{"formula": "CdCuO2", "sg": "P4/nmm", "xc": "r²SCAN+rVV10", "density [g/cm³]": 6.927, "mean distance to the nearest neighbour [Å]": 2.050, "lattice constant a [Å]": 3.944, "lattice constant c [Å]": 6.410, "mean distance from the Cu site to its 4 nearest neighbours [Å]": 1.998}
{"formula": "Mn6IrFeN2", "sg": "Fm-3m", "case": "-2.4% biaxial strain in the (001) plane", "xc": "PBE", "density [g/cm³]": 9.953, "mean distance to the nearest neighbour [Å]": 1.991, "shortest distance from Mn to its first shell of neighbours [Å]": 1.827, "longest distance from Mn to its first shell of neighbours [Å]": 1.893, "strain normal to the (001) plane [%]": 1.163}
{"formula": "TaPd3", "sg": "Pm-3m", "xc": "PBEsol", "density [g/cm³]": 13.83, "mean distance to the nearest neighbour [Å]": 2.769, "lattice constant a [Å]": 3.916, "mean distance from the Pd site to its 12 nearest neighbours [Å]": 2.769}
{"formula": "Nb4CP3", "sg": "P3m1", "xc": "r2SCAN", "density [g/cm³]": 6.635, "mean distance to the nearest neighbour [Å]": 2.441, "lattice constant a [Å]": 3.323, "lattice constant c [Å]": 24.94, "mean distance from the P site to its 6 nearest neighbours [Å]": 2.533}
{"formula": "Cd3SSe2", "sg": "P3m1", "xc": "PBE", "density [g/cm³]": 5.113, "mean distance to the nearest neighbour [Å]": 2.625, "lattice constant a [Å]": 4.320, "lattice constant c [Å]": 10.59, "mean distance from the Cd site to its 4 nearest neighbours [Å]": 2.647}
{"formula": "Ru3Co", "sg": "Cmmm", "xc": "LDA", "density [g/cm³]": 11.70, "mean distance to the nearest neighbour [Å]": 2.509, "lattice constant a [Å]": 2.681, "lattice constant b [Å]": 4.406, "lattice constant c [Å]": 8.704, "mean distance from the Ru site to its 8 nearest neighbours [Å]": 2.579}
{"formula": "ScBAl2N4", "sg": "Pm", "xc": "PBE", "density [g/cm³]": 3.303, "mean distance to the nearest neighbour [Å]": 1.763, "lattice constant a [Å]": 4.909, "lattice constant b [Å]": 3.140, "lattice constant c [Å]": 5.407, "β of the conventional cell [°]": 90.19}
{"formula": "cubic strontium titanate", "sg": "Pm-3m", "xc": "r2SCAN", "density [g/cm³]": 5.109, "mean distance to the nearest neighbour [Å]": 2.115, "lattice constant a [Å]": 3.907, "shortest distance from Ti to another atom [Å]": 1.953, "experiment": "density 5.13 g/cm³ (specific gravity), a = 3.91 Å (single crystal, substrate, X-ray diffraction)"}
{"formula": "rock-salt manganese(II) oxide", "xc": "PBE", "remark": "not the ground state", "density [g/cm³]": 5.351, "mean distance to the nearest neighbour [Å]": 2.224, "lattice constant a [Å]": 4.449, "mean distance from the O site to its 6 nearest neighbours [Å]": 2.224, "experiment": "density 5.46 g/cm³ (manganosite), a = 4.445 Å (NaCl type, defective or distorted structure)"}
{"formula": "Ti2Ge2TeO", "sg": "P4mm", "xc": "PBE", "density [g/cm³]": 6.277, "mean distance to the nearest neighbour [Å]": 2.562, "lattice constant a [Å]": 3.462, "lattice constant c [Å]": 8.490, "mean distance from the Ti site to its first shell of neighbours [Å]": 2.664}
{"formula": "bct Sn", "sg": "I4/mmm", "case": "started as Immm", "xc": "PBEsol", "density [g/cm³]": 7.501, "mean distance to the nearest neighbour [Å]": 3.261, "lattice constant a [Å]": 3.947, "lattice constant c [Å]": 3.374, "shortest distance from Sn to another atom [Å]": 3.261, "experiment": "a = 3.182, c = 5.831 Å (diffraction); Sn (phase not stated): density 7.3 g/cm³ (293 K, higher of two allotrope values)"}
{"formula": "PbPTe3", "sg": "P21/c", "xc": "PBEsol", "density [g/cm³]": 6.806, "mean distance to the nearest neighbour [Å]": 2.586, "lattice constant a [Å]": 7.512, "lattice constant b [Å]": 7.962, "lattice constant c [Å]": 12.20, "β of the conventional cell [°]": 123.9, "experiment": "PbPTe3 (phase not stated): density 6.73 g/cm³"}